Calculated properties

Crystal  Symmetry  Case  Functional  Remark  Result  observed
Hg2Ga2SSe3  -  sheet  PBE+D3(BJ)  doubtful  work function 5.96 eV  -
Sr2LaCr2O7  I4mm  -  r2SCAN  -  calculated gap between filled and empty bands at the mesh's k-points, which can be wider than the band gap (0 if under 0.1 eV) 0.00 eV  -
α-magnesium  -  (10-10)-plane biaxial strain: +3%, cell clamped out of plane  PBE+D3(BJ)  -  lowest optical phonon at the zone centre (negative if imaginary) 120.3 cm⁻¹  -
wurtzite GaP  P63mc  +0.75% biaxial strain in the (0001) plane  PBEsol  -  calculated smallest direct gap 1.075 eV  GaP (P63mc): band gap = 2.19 eV (nanostructure, film, 10 K, photoluminescence excitation)